Simulation summary

With the study of a defect (r2SCAN+rVV10, against HSE06's band edges), we obtain for interstitial H in BaCu2GeSe4 (P3121) a defect formation enthalpy at mid-gap E$_F$ under the growth conditions most favourable to the defect of 1.55 eV.
Calculations on CuInMo$_2$O$_8$ (C2/c, #15) with r2SCAN yield a volume of 11.4 Å³ per atom. Experimentally, CuInMo2O8 (C2/c) has a volume of 11.46 Å³/atom (diffraction).
Calculations on CuBe2GaS4 (I-4) with r2SCAN yield a crystal density of 3.55 g/cm^3, an energy relative to competing phases of 16 meV atom⁻¹ and an energy of cohesion of 4.22 eV per atom.
Calculations on Cs$_3$TaO$_4$ (Pnma, #62) with r2SCAN yield an enthalpy of formation of -2.43 eV per atom.